cubic Mn-Co compound MnCo in Pm-3m, +1.5% uniaxial strain parallel to [001] by DFT (LDA) -> calculated band-gap energy 0.0 eV
trigonal rubidium magnesium chromium chloride (RbMgCrCl6) in P312, in the ferromagnetic phase by DFT (PBEsol) -> calculated band-gap energy 1.9 eV
spinel nickel germanate, at p = 2.5 GPa by DD-r2SCANH -> calculated band-gap energy 3.9 eV
monoclinic C6N6O3 in P2_1, at p = 2 GPa by MS0 -> calculated band-gap energy 2.8 eV
tetragonal titanium oxide (Ti4O5) in I4/m, biaxial ε∥ = +2%, (001) plane by GFN1-xTB (tight binding) -> calculated band-gap energy 0.0 eV
tetragonal Na2Fe2OSe2 in I4/mmm, udud magnetic order by DFT (PBEsol) -> calculated band-gap energy 0.0 eV
tetragonal hafnium molybdenum carbide (Hf3MoC4) in I4/mmm by hybrid DFT (HSE06) -> calculated band-gap energy 0.0 eV
tetragonal GeTi2C2Sn in I-4m2 by HISS (remark: doubtful) -> calculated band-gap energy 0.4 eV
tetragonal Pb5S2SeTe2 in I4mm, at p = 6 GPa by hybrid DFT (HSE06) -> calculated band-gap energy 0.2 eV
orthorhombic MgZr3Ir2NiIn2 in Amm2 by HSE12s -> calculated band-gap energy 0.0 eV
tetragonal yttrium iron germanide (YFe2Ge2) in I4/mmm, lattice fixed to that of YPt2Ge2 by hybrid DFT (HSE06) -> calculated band-gap energy 0.0 eV [expt.: unstrained YFe2Ge2 (I4/mmm): band gap 0 eV (a metal, no gap)]
LaCuTa2O7Cl in P4/mmm by MS0 -> calculated band-gap energy 0.0 eV
cyclododecasulfur (sulfur) by B3LYP -> calculated band-gap energy 3.5 eV [expt.: S (Fddd): band gap 2.65 eV (direct)]
rhombohedral silver germanide (Ag5Ge) in R32 by DFT (PBEsol) -> calculated band-gap energy 0.0 eV
tetragonal scandium niobium arsenide (Sc2NbAs3) in I4/mmm by hybrid DFT (HSE06) -> calculated band-gap energy 0.0 eV
monoclinic RuCu2O2F4 in C2/m by SOGGA11-X -> calculated band-gap energy 3.0 eV